We ran r2SCAN+rVV10 on Na2CdSnS4 (I-4) and found that its calculated least direct gap is 2.37 eV.

When triclinic strontium germanate (P-1) is calculated with hybrid DFT (HSE06), the calculated least direct gap is 5.11 eV. As measured, SrGeO3 (cubic perovskite, Pm-3m) has a smallest direct gap of 3.5 eV.

When tetragonal Bi₂PrO₄Br (P4/mmm) is calculated with hybrid DFT (HSE06) (remark: 4f levels left out), the calculated least direct gap is 2.75 eV.

We ran hybrid DFT (HSE06) on tetragonal Cd₂SiS₄ (I-42m) and found that its calculated least direct gap is 3.71 eV.